{"formula": "LuMnO3", "sg": "P63cm", "xc": "vdW-DF-cx", "atomic volume [Å³/atom]": 11.7, "measured": "volume = 11.96 Å³/atom (293 K, diffraction)"}
{"formula": "ulexite (NaCaB₅O₆(OH)₆·5H₂O)", "xc": "DFT-r2SCAN", "rigidity modulus μ of the isotropic aggregate [GPa]": 19.0, "isotropic Young's modulus [GPa]": 48.9, "Poisson's ratio of a randomly oriented polycrystal": 0.288, "C12 [GPa]": 17.7, "C13 [GPa]": 20.0, "C33 [GPa]": 66.7}
{"formula": "rhombohedral Cr₂O₃", "sg": "R3̄c", "xc": "BLYP", "static dielectric constant": 15.5, "measured": "static permittivity = 11.9"}
{"formula": "orthorhombic BaAg₂SnS₄", "sg": "I222", "xc": "B3LYP", "E_f [eV atom⁻¹]": -0.93}
{"formula": "C15 ZrCo₂", "xc": "vdW-DF-cx", "site-resolved spin magnetic moment of Zr [μ_B]": 0.00, "site-resolved spin magnetic moment of Co [μ_B]": 0.00}
{"formula": "β-NaFeO2-type ZnGeN₂", "xc": "DFT-HSE06", "E_f [eV atom⁻¹]": -0.26}
{"formula": "hexagonal FeGe", "xc": "MACE-MPA-0 (a learned potential that was trained on PBE), at its own relaxed structure and not DFT's", "E_f [eV atom⁻¹]": -0.13}
{"formula": "monoclinic BiCdO₂Cl", "sg": "P2₁/m", "xc": "optB88-vdW", "calculated bandgap [eV]": 2.94}